{"compound": "ordered In0.5Ga0.5P (11-20)", "space_group": "P3m1, #156", "system": "4.0 Å film", "method": "vdW-DF-cx", "ionization energy [eV]": 5.50}
{"compound": "AlCr8Zr3", "space_group": "P3m1, #156", "method": "r2SCAN+SOC", "density of states within about 0.4 eV of the Fermi level [states/eV per atom]": 0.942}
{"compound": "AgZr4", "space_group": "I4/mmm, #139", "method": "MS-PBEl", "density of states within about 0.2 eV of the Fermi level [states/eV per atom]": 0.834}
{"compound": "Al4CO4", "space_group": "Cmc21", "method": "MACE-MPA-0+D3(BJ) (machine-learned potential)", "formation energy [eV/atom]": -2.43, "experiment": "formation enthalpy -2.652 eV/atom (powder, 298.15 K, vapour pressure measurements)"}
{"compound": "Ir2TaTi (110)", "space_group": "P4/mmm, #123", "system": "8.2 Å film", "method": "LDA", "work function [eV]": 4.80}
{"compound": "Li2RbF3", "space_group": "I4/mmm, #139", "system": "V(Li)^{0} defect, 30-atom cell", "method": "B3PW91", "calculated gap between filled and empty levels [eV]": 0.000, "net spin moment of the cell [μB]": 1, "largest spin moment on one atom [μB]": 0.140}
{"compound": "Bi2Ni3Se2", "space_group": "I2_13, #199", "system": "Ni(Se)^{0} defect, 28-atom cell", "method": "PBEsol", "density of states within about 0.4 eV of the Fermi level [states/eV per atom]": 0.526}
{"compound": "Mg2Al2Se5", "space_group": "P-3m1", "method": "rev-vdW-DF2", "volume [Å³/atom]": 23.4}
{"compound": "SnZnSe2", "space_group": "P63mc", "system": "neutral Se vacancy (next to 3 Sn), 32-atom cell", "method": "HSE06+D3(BJ)", "calculated widest gap near the Fermi level [eV]": 1.255, "calculated gap between filled and empty levels [eV]": 1.255}
{"compound": "GeBiGaTe4", "space_group": "C2/m, #12", "system": "2D form, 1 layer", "method": "r2SCAN+rVV10", "mean distance to the nearest neighbour [Å]": 2.852, "height between the outermost atoms [Å]": 10.93, "lattice constant a [Å]": 4.141, "lattice constant b [Å]": 7.333}
{"compound": "CoRuMg2Sb2", "space_group": "C2/c, #15", "system": "Ru(Sb)^{0} defect, 24-atom cell, from the pure elements", "method": "vdW-DF-cx", "remark": "doubtful: it includes the strain energy of another functional's geometry", "formation energy [eV]": 2.51}
{"compound": "TiCu3Ni2", "space_group": "R3m", "method": "SevenNet-l3i5 (machine-learned potential)", "volume [Å³/atom]": 12.4}